First-principles data

Formula  Space group  Case  Theory  Remark  Result  observed
Mg2Be3S4Se  Imm2, orthorhombic  -  r2SCAN meta-GGA  -  E_f -1.27 eV atom⁻¹  -
Rb2NaTeH  P4/mmm, tetragonal  -  DFT (PBEsol)  -  elastic modulus C13 11.88 GPa; elastic modulus C33 30.62 GPa; elastic modulus C44 15.70 GPa; VRH Poisson's ratio 0.249; speed of sound (longitudinal, polycrystalline) 2.964 km/s; aggregate shear-wave velocity VS 1.715 km/s  -
ReAlSn  I4mm, tetragonal  -  WC  doubtful: the gap is so narrow that the bands may be inverted  mh* (harmonic average over directions) 0.634 m_e  -
Mg5ZnO6  P-3m1, trigonal  -  PBEsol+D3  -  calculated band-gap energy 3.56 eV  -
Cs6OS2  P-3m1, trigonal  -  DD-PBE0  -  calculated band-gap energy 3.80 eV  -
Pt6MgAl  Fm-3m  -  optB86b-vdW  -  K0 221 GPa  -
B3GaAs4  P3m1, trigonal  -  MGGAC  -  calculated direct band gap 1.009 eV  -
K2Ca2I5Br  Amm2, orthorhombic  -  DFT (PBEsol)  -  static dielectric constant 7.3  -
L10 FePt  P4/mmm  -  HSE06 hybrid DFT  -  DOS within ~0.4 eV of EF 0.444 states/eV per atom; spin polarization near EF -53.55 %; maximum spin magnetic moment on a single atom 3.523 μ_B  ordered moment = 2.8 μB (for Fe, by neutron diffraction, on a bulk sample)
Ag2SnCl6  R-3, rhombohedral  -  r2SCAN meta-GGA  doubtful: two programs disagree under PBEsol  effective mass of electrons 0.79 m_e  -
Ti3Mo3SnGe  R3, rhombohedral  -  DFT (PBEsol)  doubtful  intrinsic resistivity at 300 K 168.3 micro-ohm cm  -
Ir3Ga2Al  P4/mmm, tetragonal  -  r2SCAN meta-GGA  -  E_f -0.63 eV atom⁻¹  -
CsY2TlSe4  P-6m2  +1% uniaxial strain along [0001]  MS-B86bl  -  calculated band-gap energy 2.04 eV  -
vanadium monoboride (VB)  I4_1/amd, tetragonal  -  r2SCAN meta-GGA  -  volume 9.0 Å^3/atom  VB (Cmcm): volume = 9.16 Å³/atom (295 K, diffraction)
LaTiNi2  Amm2, orthorhombic  -  r2SCAN meta-GGA  -  mean magnitude of the group velocity on the Fermi surface 2.673 10⁵ m/s; unscreened plasma energy averaged over polarisation directions 3.654 eV; orientation-averaged ρλ product 11.67 10⁻¹⁶ Ω m²  -
ScZnPO  P4/nmm, tetragonal  -  LAK  doubtful: it includes the strain energy of another functional's geometry  E_f -1.85 eV atom⁻¹  -
RuSi2  Fm-3m, cubic  -  DFT (PBEsol)  -  DOS within ~0.2 eV of EF 0.740 states/eV per atom; mean magnitude of the group velocity on the Fermi surface 5.622 10⁵ m/s  -
Hf2Nb3Pt  R-3m, rhombohedral  -  HSEsol  -  calculated band-gap energy 0.00 eV  -
Cs2KCuF6 double perovskite  -  -2.4% isotropic strain within the (111) plane  GW (G0W0@HSE06)  -  calculated band-gap energy 6.63 eV  -
CaPtPb2O6  Cmmm, orthorhombic  [100] axis strained uniaxially by +4.5%  DFT (PBEsol)  doubtful: the average over energy may be far from the value at the Fermi level itself, and can even change the other way  DOS within ~0.2 eV of EF 0.290 states/eV per atom  -
ZrAgGa2  P4/mmm, tetragonal  +3% isotropic strain within the (001) plane  r2SCAN meta-GGA  -  lowest ω_opt(Γ) (< 0 if imaginary) 90.24 1/cm  -
Mg2CoZnCu2  C2/m, monoclinic  -  HSE06 hybrid DFT  -  volume 14.4 Å^3/atom  -
HfMo2SiC4  P3m1, trigonal  -  optB86b-vdW  -  volume 12.8 Å^3/atom  -
TiPdNiGa  F-43m, cubic  -  r2SCAN meta-GGA  -  ρ 8.533 g/cc; mean NN distance 2.614 angstrom; unit-cell parameter a 6.037 angstrom; mean Ga-site bond distance (CN = 8) 2.614 angstrom  -
LaWO4  Cmmm  -  DFT (PBEsol)  -  DOS within ~0.2 eV of EF 0.385 states/eV per atom; Voigt–Reuss–Hill shear modulus 49.74 GPa; VRH-averaged elastic modulus E 136.2 GPa; VRH Poisson's ratio 0.369; speed of sound (longitudinal, polycrystalline) 5.646 km/s; aggregate shear-wave velocity VS 2.572 km/s  -
Ti2BiSbAs2  Cm, monoclinic  -  DFT-LDA  -  volume 18.9 Å^3/atom  -
Pd2P4SO11  P2, monoclinic  -  HSE06 hybrid DFT  -  calculated band-gap energy 3.73 eV  -
K2SrCdBiSb  I212121  -  r2SCAN meta-GGA  doubtful  mh* (harmonic average over directions) 0.319 m_e  -
RuIrCu  P4/nmm, tetragonal  -  r2SCAN meta-GGA  -  calculated band-gap energy 0.00 eV  -
CsAgHfF6  P312, trigonal  -  r2SCAN meta-GGA  -  volume 22.0 Å^3/atom  -
IrPtGeSi  Pmn2_1, orthorhombic  -  r²SCAN+rVV10  -  DOS within ~0.2 eV of EF 0.129 states/eV per atom  -
In2Al3P5  I-4m2, tetragonal  pressure: 3 GPa  HSE06 hybrid DFT  -  change in cell volume -3.357 %  -